Relaxed structures from a DFT study of interstitial Au in AlAs (F-43m)

They can include metastable forms and reference structures, such as a clean host or a free molecule. Learned potentials proposed many of the starting structures, and made any amorphous part.

A periodic cell (Al27As27Au, charge -1), relaxed in r2SCAN:
55
Lattice="-8.5181 0 8.5181 0 8.5181 8.5181 -8.5181 8.5181 0" pbc="T T T"
Al -2.808 2.802 0.022
Al -5.675 5.679 0.032
Al -2.806 0.02 2.811
Al -5.673 2.836 2.841
Al -0.02 2.802 2.812
Al -8.471 5.689 2.837
Al -2.836 5.677 2.84
Al -5.682 8.485 2.847
As -4.262 4.267 4.265
As -7.108 7.114 4.279
As -9.934 9.932 4.256
Al -5.67 0.028 5.672
Al -8.49 2.849 5.679
Al -11.28 5.707 5.703
Al -5.686 5.686 5.69
Al -0.03 5.677 5.677
Al -8.538 8.517 5.698
Al -2.847 8.489 5.684
Al -5.746 11.239 5.75
Al -11.358 11.354 5.677
As -7.112 4.279 7.115
As -4.278 7.117 7.112
As -12.779 9.945 7.101
As -9.941 12.78 7.095
As -9.948 7.147 7.153
As -7.184 9.914 7.186
Al -5.679 2.846 8.492
Al -8.525 5.692 8.532
Al -2.834 5.69 8.476
Al -5.696 8.514 8.544
Al -11.355 8.58 8.577
Al -8.586 11.359 8.588
As -12.792 12.819 9.808
As -9.931 4.255 9.934
As -12.772 7.105 9.943
As -15.601 9.926 9.926
As -4.253 9.93 9.935
As -7.092 12.779 9.943
As -9.914 15.611 9.918
As -7.146 7.14 9.961
As -10.041 10.045 10.045
Al -5.691 5.699 11.287
Al -8.574 8.578 11.359
Al -11.54 11.55 11.539
As -9.943 7.106 12.777
As -12.816 9.828 12.814
As -7.099 9.946 12.781
As -15.761 12.75 12.774
As -9.812 12.823 12.794
As -12.754 15.758 12.76
Au -13.048 12.981 13.062
As -9.923 9.928 15.601
As -15.592 15.597 15.593
As -12.769 12.753 15.766
Al -17.01 17.018 17.012
